Computed values

At the HSE12s level, Sn (R-3m) shows an average volume per atom of 27.0 Å3/atom. When Sn (I41/amd) is measured, the volume is 27.05 Å³/atom (diffraction).
At the PBEsol level, TaSi₄C₅ (No. 156) shows an average volume per atom of 11.1 Å3/atom.
At the HSE06 level, Sn₂SiC (No. 160) shows an average volume per atom of 19.3 Å3/atom.
According to HSE06+D3, CdSnO₂ (No. 25) (at p = 8 GPa) has an average volume per atom of 15.0 Å3/atom.
According to r2SCAN, Cu3AsSe4 (I-42m) has an average volume per atom of 21.4 Å3/atom.
According to r2SCAN, Ir4AgGa3 (P4/mmm) has an average volume per atom of 14.3 Å3/atom.
At the non-SCC DFTB (tight binding) level, 4H-silicon carbide (initial space group P63mc, form 1) shows an average volume per atom of 10.5 Å3/atom. Experiment gives SiC (R3m) a volume of 10.36 Å³/atom (diffraction).
At the r2SCAN level, Nb4Au (Fmmm) (+1.2% uniaxial strain along [001]) shows an average volume per atom of 17.8 Å3/atom.
At the r2SCAN level, IrNi₂AgO₆ (No. 146) (remark: doubtful) shows an average volume per atom of 10.6 Å3/atom.
According to r2SCAN, L12 TiCo₃ (-1.5% biaxial strain parallel to (110)) (remark: doubtful) has an average volume per atom of 11.3 Å3/atom. As measured, unstrained TiCo3 (Pm-3m) has a volume of 11.38 Å³/atom (diffraction).
According to PBEsol, ordered Sn₀.₅Si₀.₅As (No. 122) has an average volume per atom of 23.2 Å3/atom.
At the r2SCAN level, ordered Sr₀.₅Ca₀.₅HfO₃ (No. 121) shows an average volume per atom of 13.2 Å3/atom.